Ni2SiGe (space group Pmc21), under uniaxial strain of -1.5% in the [010] direction by PBE => volume 12.9 A^3/atom
magnesium zinc selenide MgZnSe2 (space group P-4m2), ε_biax = +1% in the (100) plane by PBE => volume 25.5 A^3/atom
cubic ZnS, ε_biax = +3% in the (001) plane by BLYP => volume 21.9 A^3/atom [experiment: unstrained ZnS (F-43m): volume = 20.51 Å³/atom (diffraction)]
hexagonal CdSe by PBE+D3(BJ) => volume 28.7 A^3/atom [experiment: volume = 28.05 Å³/atom (diffraction)]
W4S3Se5 (space group P3m1), under uniaxial strain of +0.75% in the [0001] direction by rev-vdW-DF2 => volume 19.7 A^3/atom
Ti2PbCN2 (space group P3m1) by optB88-vdW => volume 12.7 A^3/atom
calcite-type FeBO3 by PBE (remark: not the ground state) => volume 9.4 A^3/atom [experiment: volume = 8.95 Å³/atom (diffraction)]
HgSbS2 (space group P3m1) by PBE => volume 30.1 A^3/atom